Computed values

r2SCAN meta-GGA gives SrPbHf2O6 [I4mm] (remark: doubtful: it includes the strain energy of another functional's geometry) an enthalpy of formation of -3.29 eV per atom.

GGA-PBEsol predicts that NbSi2 [P6222] (with the lattice vectors of MoSi2) has a c33 of 526.1 GPa, a c44 of 149.4 GPa, a Poisson's ratio νH in the Hill approximation of 0.227, a longitudinal sound velocity vl (polycrystalline) of 8.917 km s⁻¹, a vt (polycrystal) of 5.299 km s⁻¹ and a θD from the mean sound velocity of 738.4 K. In experiments on unstrained NbSi2 (P6222), the Poisson's ratio is 0.18 (295 K, resonant ultrasound) and the Debye temperature is 688 K (from elastic constants, resonant ultrasound). In experiments on unstrained NbSi2 (P6422), the C33 is 468 GPa (single crystal, resonant ultrasound spectroscopy) and the C44 is 145.3 GPa (single crystal, resonant ultrasound spectroscopy).

GGA-PBE predicts that Li2AgAs [Cmcm] (on the lattice of Li2AgSb) (remark: doubtful) has a mh* (harmonic average over directions) of 0.279 m_e.

PBE+D3(BJ) predicts that CaCdBr4 [P2/m] (+1.5% strain applied along the [001] axis) has a lowest optical-branch frequency at the BZ center (negative for an imaginary mode) of 47.64 1/cm and an average high-frequency dielectric constant of 3.681.

r2SCAN+D3(BJ) gives Nb2S3Se [P3m1] (at 1.5 GPa) a V/N of 19.5 Å3/atom.

MACE-MPA-0 (machine-learned potential) predicts that Li3Ag3NAs [P3m1] (remark: without LO-TO splitting) has an ω_max(Γ) of 470 1/cm.

GGA-PBEsol gives Ga2AlN3 [Cm] a theoretical direct gap Eg,dir of 2.526 eV. Measurements on Ga2AlN3 (alloy, P63mc) find a band gap of 4.09 eV (film, photoluminescence peak).

DFT-LDA predicts that TiO2 [P42/nmc] has a theoretical Eg of 2.37 eV. In experiments on TiO2 (TiO2(B)), the band gap is 3.0 eV (n-type).

GGA-PBE predicts that Li2CdSnGe2 [R3m] has a theoretical Eg of 0.00 eV.

HSE03 gives Sc4InBN6 [P3m1] a theoretical Eg of 1.55 eV.

MACE-MPA-0 (machine-learned potential) gives Zn6GaAl3O12 [Cm] a V/N of 11.1 Å3/atom.

PBE+D3(BJ) gives ReMoS4 [P-3m1] a near-Fermi-level density of states (DOS, window half-width ≈ 0.4 eV) of 0.465 states/eV per atom.

GGA-PBEsol gives AlScO3 [P3m1] a bulk elastic modulus of 97 GPa. Experimentally, AlScO3 (Pnma) has a bulk modulus of 218 GPa (isothermal equation of state from diffraction to 5.2 GPa).

Stillinger-Weber (force field) gives ZnHg3S4 [Cm] (remark: without LO-TO splitting) an ω_max(Γ) of 417 1/cm.

r2SCAN meta-GGA gives Sn3Ge2SiN8 [Pm] ((001)-plane biaxial strain: -2%) a distance from nitrogen to the furthest atom in its first coordination sphere of 2.077 Å and a perpendicular strain ε⊥ along the (001) normal of 1.905 %.

vdW-DF predicts that Cs4RhCuC4 [P-3m1] (+3% biaxial strain in the (11-20) plane) has a total energy per atom referenced to zero strain of 17.78 meV/atom and a half-trace of the in-plane stress tensor (compression negative) of 2.922 GPa.

GGA-PBEsol gives Li3Cd [Fm-3m] (+1.5% strain applied along the [111] axis) (remark: doubtful: the k-mesh, or the interpolation on it, may be too coarse) a near-Fermi-level density of states (DOS, window half-width ≈ 0.2 eV) of 0.447 states/eV per atom and a Fermi-surface average of vF of 7.770 10⁵ m/s.

GGA-PBEsol gives HfTi2N2O [I4mm] a bulk elastic modulus of 260 GPa.

GFN1-xTB (tight binding) gives Al3P2As [P3m1] (+0.75% strain applied along the [0001] axis) (remark: without LO-TO splitting) an ω_max(Γ) of 408 1/cm.

PBEsol+D3(BJ) predicts that simple cubic Sb (remark: doubtful) has a near-Fermi-level density of states (DOS, window half-width ≈ 0.2 eV) of 0.455 states/eV per atom.

DFT-LDA predicts that RuPdSi4 [R-3m] has a near-Fermi-level density of states (DOS, window half-width ≈ 0.2 eV) of 0.349 states/eV per atom.

r2SCAN meta-GGA predicts that Be4SeS3 [P-43m] has a density of 2.905 g/cm^3, a mean nearest-neighbour distance of 2.131 Å, an a of 4.942 Å and a ⟨dNN⟩ (Be site, 4-fold coordination) of 2.140 Å.

r2SCAN meta-GGA predicts that YAl3 [Fm-3m] (remark: without LO-TO splitting) has an ω_max(Γ) of 260 1/cm.

rSCAN predicts that hexagonal MoP ((0001) biaxial strain, ε∥ = +2.4%, ε⊥ = 0) has a near-Fermi-level density of states (DOS, window half-width ≈ 0.2 eV) of 0.442 states/eV per atom, a Fermi-surface average of vF of 5.596 10⁵ m/s, a total energy per atom referenced to zero strain of 23.69 meV/atom and a half-trace of the in-plane stress tensor (compression negative) of 10.40 GPa.